Benchmark for HoCoO3 (Pnma)

Volume
- lab: 10.27 Å³/atom (diffraction)
- calculated, vdW-DF3-opt2: 10.14 Å³/atom
- calculated, rev-vdW-DF2: 10.18 Å³/atom
- calculated, BLYP: 10.78 Å³/atom
- calculated, revPBE+D3: 10.21 Å³/atom
- calculated, HSE06: 10.03 Å³/atom
- calculated, r²SCAN0: 9.89 Å³/atom
- calculated, GGA-PBE: 10.38 Å³/atom
- calculated, r²SCAN: 10.08 Å³/atom
- calculated, HSEsol: 9.75 Å³/atom
- calculated, PBE0: 10.03 Å³/atom
- calculated, GGA-PBEsol: 9.95 Å³/atom
- calculated, r²SCANh: 10 Å³/atom
- calculated, LDA: 9.64 Å³/atom
- calculated, LAK: 10.47 Å³/atom